DFT results

- Sc2AsSb (P4/mmm): HSE06 calculated band gap 0.00 eV
- Nb6Cu7 (10-11) (#166), 4.2 Å film: HISS calculated band gap 0.00 eV
- WTi3Mo2C6 (100) (#12), 4.6 Å film: PBEsol calculated band gap 0.00 eV
- ScInCr2O8 (#164): r2SCANh calculated band gap 2.82 eV
- Sc6GeTe3S2 (#5): MS0 calculated band gap 0.00 eV
- Ge2C (110) (#141), 11.0 Å film: PBEsol calculated band gap 0.00 eV
- AgGaSTe (010) (#9), 4.2 Å film: PBEsol calculated band gap 2.01 eV
- CrAl3 (0001) (#194), 4.5 Å film: HSE06 calculated band gap 0.00 eV
- CoCu2Al8 (C2/m), (001) surface, 5.0 Å film: HSEsol calculated band gap 0.00 eV
- ordered In0.4Al0.6Sb (100) (#119), 4.5 Å film: HISS calculated band gap 2.00 eV
- PdNiSn4 (010) (#14), 13.9 Å film: HSE06 calculated band gap 0.00 eV
- La2CrO6 (001) (#15), 8.0 Å film: HISS+SOC calculated band gap 4.09 eV [expt.: bulk La2CrO6 (C2/c): band gap 2.39 eV (powder, diffuse reflectance absorption edge)]
- Ca2Ag2CuNi7 (#6): PBEsol calculated band gap 0.00 eV
- ScNiCu (100) (#63), 7.9 Å film: LDA calculated band gap 0.00 eV
- MnPt3 (#194): HSEsol calculated band gap 0.00 eV
- CrRuIrGa (110) (#216), 8.4 Å film: PBEsol+DMFT (remark: not the ground state) calculated band gap 0.00 eV
- W2SiC (Pmm2): LAK calculated band gap 0.00 eV
- Al3BAs4 (#8): mBJ calculated band gap 1.39 eV
- K2MgH3F (#71): HISS calculated band gap 5.16 eV
- BaZnAl2 (11-20) (#166), 8.6 Å film: TM calculated band gap 0.00 eV
- Rh3Cu (100) (#139), 9.3 Å film: HSE03 calculated band gap 0.00 eV
- AgGaTeSe (#24): r2SCAN calculated band gap 0.19 eV
- K5AuCl4 (#12): PBEsol calculated band gap 3.41 eV
- LuCo2Ge2 (I4/mmm), (100) surface, 3.9 Å film: HSE06 calculated band gap 0.00 eV